First-principles data

formula, space group, system, experiment, functional, remark, result
H4Mg3O5, P-3m1, +2% uniaxial strain along [1-100], -, r²SCAN+D3(BJ), -, a-axis length 3.104 Å; c-axis lattice parameter 11.80 Å; density ρ 2.680 g cm⁻³; mean nearest-neighbour distance 1.333 Å; shortest Mg nearest-neighbour distance 2.058 Å; longest Mg bond length in the first coordination shell 2.182 Å
hexagonal La2O3, P-3m1, +2% uniaxial strain along [0001], "unstrained La2O3 (P-3m1): a = 3.93, c = 6.139 Å (powder X-ray diffraction), density = 6500 kg/m³", DFT-PBE, -, a-axis length 3.919 Å; c-axis lattice parameter 6.306 Å; density ρ 6.451 g cm⁻³; mean nearest-neighbour distance 2.440 Å; shortest O nearest-neighbour distance 2.362 Å; longest O bond length in the first coordination shell 2.752 Å
GeSi3, C2/m, at 1 GPa, -, DFT (r2SCAN), -, a-axis length 12.83 Å; lattice parameter b 3.872 Å; c-axis lattice parameter 6.697 Å; density ρ 3.180 g cm⁻³; mean nearest-neighbour distance 2.353 Å; shortest Ge nearest-neighbour distance 2.378 Å
Cu2O24P6TeTi3, R3, -3% biaxial strain in the (0001) plane, -, DFT (r2SCAN), -, a-axis length 8.403 Å; c-axis lattice parameter 21.78 Å; density ρ 3.620 g cm⁻³; mean nearest-neighbour distance 1.617 Å; shortest Cu nearest-neighbour distance 2.255 Å; longest Cu bond length in the first coordination shell 2.479 Å
CuF6K2Mn, P4mm, -, -, PBE+U, -, a-axis length 4.189 Å; c-axis lattice parameter 8.277 Å
GeO8Zr3, I-42m, -, "a = 5.005, c = 10.55 Å (neutron diffraction)", DFT-PBE, -, a-axis length 5.046 Å; c-axis lattice parameter 10.58 Å; density ρ 5.845 g cm⁻³; mean nearest-neighbour distance 1.958 Å
Mg2O7Zn5, R3m, -, -, DFT (r2SCAN), -, a-axis length 3.226 Å; c-axis lattice parameter 55.24 Å; density ρ 4.878 g cm⁻³; mean nearest-neighbour distance 1.972 Å; shortest O nearest-neighbour distance 1.963 Å; longest O bond length in the first coordination shell 1.982 Å
Li2NbO6Ta, C2, -, -, DFT (LDA), -, a-axis length 4.985 Å; lattice parameter b 9.513 Å; c-axis lattice parameter 4.935 Å; density ρ 5.592 g cm⁻³; mean nearest-neighbour distance 1.963 Å; conventional-cell β 103.1 deg
Al5As4GaSb2, P1, +1% biaxial strain in the (100) plane, -, DFT-PBE, -, a-axis length 7.210 Å; lattice parameter b 7.296 Å; c-axis lattice parameter 7.296 Å; density ρ 3.977 g cm⁻³; mean nearest-neighbour distance 2.524 Å; shortest As nearest-neighbour distance 2.493 Å
AlCrFeSb, P21, +1% uniaxial strain along [001], -, DFT-PBE, -, a-axis length 4.900 Å; lattice parameter b 5.044 Å; c-axis lattice parameter 4.995 Å; density ρ 6.903 g cm⁻³; mean nearest-neighbour distance 2.544 Å; shortest Cr nearest-neighbour distance 2.604 Å
Sn2Ge3Si7, Cm, -, -, DFT (r2SCAN), -, a-axis length 20.96 Å; lattice parameter b 3.959 Å; c-axis lattice parameter 6.595 Å; density ρ 3.955 g cm⁻³; mean nearest-neighbour distance 2.420 Å; conventional-cell β 90.13 deg
SnZnO2, P4mm, -, -, r²SCAN+rVV10, -, a-axis length 3.820 Å; c-axis lattice parameter 4.569 Å; density ρ 5.382 g cm⁻³; mean nearest-neighbour distance 2.044 Å; shortest O nearest-neighbour distance 1.993 Å; longest O bond length in the first coordination shell 2.197 Å
CdF6Sn, R-3, -, "a = 5.37, c = 14.47 Å (diffraction)", DFT-PBE, doubtful, a-axis length 5.643 Å
T2-MgAl2C2, P-3m1, -2.4% biaxial strain in the (11-20) plane, unstrained MgAl2C2 (P-3m1): a = 3.377 Å, DFT-PBEsol, -, a-axis length 3.323 Å; c-axis lattice parameter 5.633 Å; density ρ 3.099 g cm⁻³; mean nearest-neighbour distance 2.067 Å; shortest C nearest-neighbour distance 1.982 Å; longest C bond length in the first coordination shell 2.164 Å
ZrCr4In8, Fmm2, -, -, DFT-PBE, -, a-axis length 5.945 Å; lattice parameter b 13.55 Å; c-axis lattice parameter 13.57 Å
BCuNi, Fdd2, -, -, DFT-PBE, -, a-axis length 8.297 Å; lattice parameter b 9.271 Å; c-axis lattice parameter 6.264 Å
BiVS4, P2/m, -, -, PBE+D3(BJ), -, a-axis length 5.256 Å; lattice parameter b 3.508 Å; c-axis lattice parameter 6.586 Å; density ρ 5.318 g cm⁻³; mean nearest-neighbour distance 2.418 Å; conventional-cell β 93.52 deg
AgBiNb2O7, I-4m2, at 2.5 GPa, -, DFT-PBEsol, -, a-axis length 3.853 Å; c-axis lattice parameter 20.84 Å; density ρ 6.600 g cm⁻³; mean nearest-neighbour distance 2.016 Å; average Bi-site bond length (12 nearest neighbors) 2.670 Å
HfNiSi4, P2/c, at 3 GPa, -, DFT-PBEsol, -, a-axis length 5.693 Å; lattice parameter b 4.815 Å; c-axis lattice parameter 6.228 Å; density ρ 6.811 g cm⁻³; mean nearest-neighbour distance 2.376 Å; shortest Ni nearest-neighbour distance 2.287 Å
CaHf2O6Pb, Amm2, at 10 GPa, -, DFT (r2SCAN), -, a-axis length 4.067 Å; lattice parameter b 7.905 Å; c-axis lattice parameter 7.914 Å; density ρ 9.139 g cm⁻³; mean nearest-neighbour distance 2.118 Å; shortest Hf nearest-neighbour distance 2.013 Å
PbSrSn2O6, P4/mmm, -, -, DFT-PBEsol, -, a-axis length 4.070 Å; c-axis lattice parameter 8.140 Å; density ρ 7.739 g cm⁻³; mean nearest-neighbour distance 2.200 Å
La2LuO6Y, P21/c, -, -, DFT-PBE, -, a-axis length 5.862 Å; lattice parameter b 6.059 Å; c-axis lattice parameter 10.31 Å; density ρ 7.023 g cm⁻³; mean nearest-neighbour distance 2.251 Å; conventional-cell β 124.5 deg
CdC6, P6/mmm, at 4.5 GPa, -, DFT-PBE, -, a-axis length 4.247 Å; c-axis lattice parameter 6.076 Å; density ρ 3.228 g cm⁻³; mean nearest-neighbour distance 1.692 Å; shortest C nearest-neighbour distance 1.415 Å; longest C bond length in the first coordination shell 1.416 Å
PbSiGe2, Pmm2, +0.8% uniaxial strain along [100], -, DFT-PBEsol, -, a-axis length 4.183 Å; lattice parameter b 4.186 Å; c-axis lattice parameter 5.966 Å; density ρ 6.050 g cm⁻³; mean nearest-neighbour distance 2.521 Å; shortest Si nearest-neighbour distance 2.471 Å